DFT results

crystal; symmetry; system; measured; functional; remark; E_f [eV per atom]
CoNbO4; C2/m; -; -; PBEsol; -; -2.0
CuBiS2; Pnma; -; formation enthalpy -138.2 kJ/mol, or -0.3581 eV/atom (298 K, EMF); r2SCAN; doubtful: it includes the strain energy of another functional's geometry; -0.4
Sn2SiGeSe6S2; -; 2D sheet; -; PBEsol+D3(BJ); -; -0.2
HfZr2N3; Immm; -; -; PBEsol; -; -2.0
Cd2Hg6SSeTe6; Pm; -; -; MACE-MPA-0+D3(BJ) (machine-learned potential); -; -0.2
PtPdSi2; Pmn2_1; -; -; LDA; -; -0.7
ordered Zr0.5Ti0.5O2; P2/c; -; ZrTiO4 (orthorhombic alpha-PbO2 type, disordered, Pbcn): formation enthalpy -2015 kJ/mol (powder, 298 K, oxide-melt solution calorimetry with tabulated oxide enthalpies); SevenNet-l3i5 (machine-learned potential); -; -3.2
Ti8Mn4BeOs3; Pm-3m; -; -; PBE; -; -0.4
ScGaIn2O6; R3; -; -; MACE-MPA-0 (machine-learned potential); -; -2.2
WMoSO3; Amm2; -; -; PBEsol; -; -1.5
Cs2SiCl6; Fm-3m; -; -; LDA; -; -1.8
ZrNCl; R-3m; sheet, 1 layer; -; SevenNet-0+D3(BJ) (machine-learned potential); -; -1.9